PbGe [Imm2] by PET-OMAD-S (machine-learned potential) -> cell volume per atom 32 Å3/atom
La6Sn2ON [Fm-3m] by r2SCAN meta-GGA -> cell volume per atom 26 Å3/atom
B4P2BiSb [P-4m2] by HSE06 hybrid DFT -> cell volume per atom 15 Å3/atom
Cs2LaBiTe4 [P2/m] by PET-MAD-S 1.6 (machine-learned potential) -> cell volume per atom 42 Å3/atom
Ti2Co3Al [P4/mmm] by MS-PBEl -> cell volume per atom 13 Å3/atom
CsTlTiCl5Br [Imm2] by r2SCAN meta-GGA -> cell volume per atom 30 Å3/atom
LaRuCoB2 [I-4m2] by mBEEF -> cell volume per atom 14 Å3/atom
Rb2LiScF6 [Fm-3m] by r2SCAN meta-GGA -> cell volume per atom 14 Å3/atom
BaLuTe2 [P4/mmm] by LAK -> cell volume per atom 37 Å3/atom
Nb4Ni4SiGe3 [I4mm], +0.75% uniaxial deformation along [110] by SevenNet-0 (machine-learned potential) -> cell volume per atom 14 Å3/atom
TiS2 [Pca21] by r2SCAN meta-GGA -> cell volume per atom 17 Å3/atom; vs experiment: TiS2 (C2/m): volume = 39.12 Å³/atom (diffraction)
Ta2SiC [P63/mmc] by HSE06 hybrid DFT -> cell volume per atom 14 Å3/atom